DFT results

crystal; symmetry; system; method; mean atomic volume [Å³/atom]; lab value
MnFe14Co; Cmmm, No. 65; -1% uniaxial deformation along [100]; MEAM (force field); 11.7; -
Fe3Co4Si; Cmmm, No. 65; -; r²SCAN; 11.2; -
Rb2MgHgF6; Fm-3m; -; PBEsol; 15.7; -
In5Al3P4Sb4; R3m; -; r2SCAN+D3(BJ)-ATM+SOC; 27.8; -
Na3ClI2; Imm2; -; r²SCAN; 38.3; -
SnSi5; P-3m1, No. 164; -; PET-OMat-S (machine-learned potential); 22.4; -
Cd2Gd; Fd-3m, No. 227; -; SevenNet-0 (machine-learned potential); 24.8; -
HgBiAsSe; R3m, No. 160; -; PBEsol; 32.1; -
BaSi7P10; P1; -; r²SCAN; 20.6; -
C10H7F2N3O; P-1, No. 2; at 0.5 GPa; SevenNet-0+D3(BJ) (machine-learned potential); 9.6; C10H7F2N3O (P-1) at ambient pressure: volume = 10.66 Å³/atom (294 K, diffraction)
Y2BiO2; I4/mmm, No. 139; at 5 GPa; r²SCAN; 19.0; -
CaPbTe2; P4/mmm, No. 123; -; PET-MAD-S 1.6 (machine-learned potential); 33.8; -